{"compound": "YAlWO6", "space_group": "P312", "method": "DFT (PBEsol)", "low-frequency dielectric constant": 23.8}
{"compound": "orthorhombic ordered Si0.5Ge0.125Sn0.375", "space_group": "Pmm2", "system": "+0.8% biaxial strain in the (010) plane", "method": "r2SCAN+SOC", "theoretical electronic band gap [eV]": 0.00}
{"compound": "rhombohedral ZnO", "space_group": "R3m", "observed": "ZnO (zincite, P63mc): density = 5.66 g/cm³ (293 K)", "method": "HSE06 hybrid DFT", "unit-cell parameter a [Å]": 3.243, "c-axis lattice parameter [Å]": 23.60, "mass per unit volume [g cm⁻³]": 5.659, "mean distance to the closest neighbouring atom [Å]": 1.978, "mean separation ⟨d⟩ between oxygen and its 4 closest neighbors [Å]": 1.979}
{"compound": "cubic Mo3V", "space_group": "Fm-3m", "method": "DFT (PBEsol)", "remark": "without LO-TO splitting", "top zone-centre optical mode [1/cm]": 279}
{"compound": "WHfMo2S8", "space_group": "P-6m2", "method": "HSEsol+SOC", "theoretical electronic band gap [eV]": 0.00}
{"compound": "rhombohedral Al7As5Sb2", "space_group": "R3m", "system": "at 6 GPa", "method": "DFT (PBEsol)", "remark": "doubtful: the gap is so narrow that the bands may be crossed or inverted", "theoretical electronic band gap [eV]": 0.14}
{"compound": "trigonal Co6N", "space_group": "P-31m", "method": "r2SCAN+rVV10", "remark": "doubtful: it includes the strain energy of another functional's geometry", "formation energy per atom [eV atom⁻¹]": 0.06}
{"compound": "rhombohedral InB4P3As2", "space_group": "R3m", "system": "at 1.5 GPa", "method": "DFT (PBEsol)", "cell volume per atom [Å³ per atom]": 14.5}
{"compound": "Se2I", "space_group": "C2/m", "method": "HSE06+D3(BJ)", "formation energy per atom [eV atom⁻¹]": -0.09}
{"compound": "FeGa", "space_group": "Cmcm", "observed": "FeGa (R-3m): volume = 13.33 Å³/atom (diffraction)", "method": "HSE06 hybrid DFT", "remark": "not the ground state", "cell volume per atom [Å³ per atom]": 14.2}
{"compound": "CrB-type YSi", "space_group": "Cmcm", "system": "-4.5% uniaxial strain along [010], other dimensions held", "method": "CHGNet 0.3.0 (machine-learned potential)", "energy difference ΔE with respect to the unstrained lattice [meV atom⁻¹]": 17.41, "uniaxial tensile stress (negative in compression) [GPa]": -6.360}
{"compound": "hexagonal HfVS4", "space_group": "P-6m2", "system": "on the lattice of WHfS4", "method": "MS-B86bl", "DOS within ~0.2 eV of EF [states/eV per atom]": 0.096, "spin polarisation near the Fermi level [%]": 49.30, "maximum spin magnetic moment on a single atom [μ_B]": 1.092}
{"compound": "tetragonal ZnAgCuGeS4", "space_group": "I-4", "method": "HSE06 hybrid DFT", "highest Gamma-point phonon wavenumber of the calculated cell [1/cm]": 380.0, "mixing energy relative to Cu2ZnGeS4 and Ag2ZnGeS4 in the I-42m structure [meV atom⁻¹]": 10.70}
{"compound": "trigonal Ti3TaC2N2", "space_group": "P3m1", "method": "DFT (PBEsol)", "formation energy per atom [eV atom⁻¹]": -0.99}
{"compound": "cubic Rh4Nb4SbP3", "space_group": "P-43m", "method": "optB88-vdW", "formation energy per atom [eV atom⁻¹]": -0.35}
{"compound": "trigonal MoZrGeS6", "space_group": "P3m1", "method": "r2SCAN+rVV10", "remark": "without LO-TO splitting", "top zone-centre optical mode [1/cm]": 399}
{"compound": "cubic ordered Mg0.75Zn0.25S", "space_group": "P-43m", "method": "DFT (PBEsol)", "cell volume per atom [Å³ per atom]": 21.7}
{"compound": "cubic PdMoTa2", "space_group": "Fm-3m", "system": "on the lattice of Hf2MoPd", "method": "r2SCAN meta-GGA", "DOS within ~0.2 eV of EF [states/eV per atom]": 1.061, "⟨vF⟩ [10⁵ m/s]": 3.417, "Drude ħω_p (rms average over x, y and z) [eV]": 5.213, "directionally averaged resistivity–mean free path product [10⁻¹⁶ Ω m²]": 7.466}
{"compound": "orthorhombic CrAuO2", "space_group": "Cmcm", "method": "MACE-MPA-0 (machine-learned potential)", "Voigt–Reuss–Hill shear modulus [GPa]": 51.59, "E_VRH [GPa]": 136.5, "highest Gamma-point phonon wavenumber of the calculated cell [1/cm]": 562.5, "Poisson's ratio (Voigt–Reuss–Hill average)": 0.323, "polycrystalline longitudinal elastic wave velocity vl [km/s]": 4.646, "S-wave velocity of the polycrystalline material [km/s]": 2.374}
{"compound": "tetragonal Al3CoRh2", "space_group": "P4/mmm", "method": "r2SCAN meta-GGA", "mass per unit volume [g cm⁻³]": 7.579, "mean distance to the closest neighbouring atom [Å]": 2.522, "unit-cell parameter a [Å]": 2.944, "c-axis lattice parameter [Å]": 8.738, "⟨d⟩ from the Rh site to its 14 NNs [Å]": 2.730}
{"compound": "monoclinic Sn7Ge6Pb3", "space_group": "Pm", "method": "r2SCAN+rVV10", "DOS within ~0.4 eV of EF [states/eV per atom]": 0.095}
{"compound": "tetragonal CaRb2Cl2I2", "space_group": "I4/mmm", "method": "DFT-LDA", "Debye characteristic temperature from elastic data [K]": 164.9}
{"compound": "orthorhombic SnLi2K2Te4", "space_group": "Fmm2", "system": "+3.6% biaxial strain in the (001) plane, other dimensions held", "method": "MACE-MPA-0+D3(BJ) (machine-learned potential)", "energy difference ΔE with respect to the unstrained lattice [meV atom⁻¹]": 11.43, "average of the two in-plane principal stresses (tension taken as positive) [GPa]": 1.531}
{"compound": "orthorhombic BiCdMgLi2Sb", "space_group": "Pmm2", "method": "r2SCAN0", "theoretical electronic band gap [eV]": 1.83}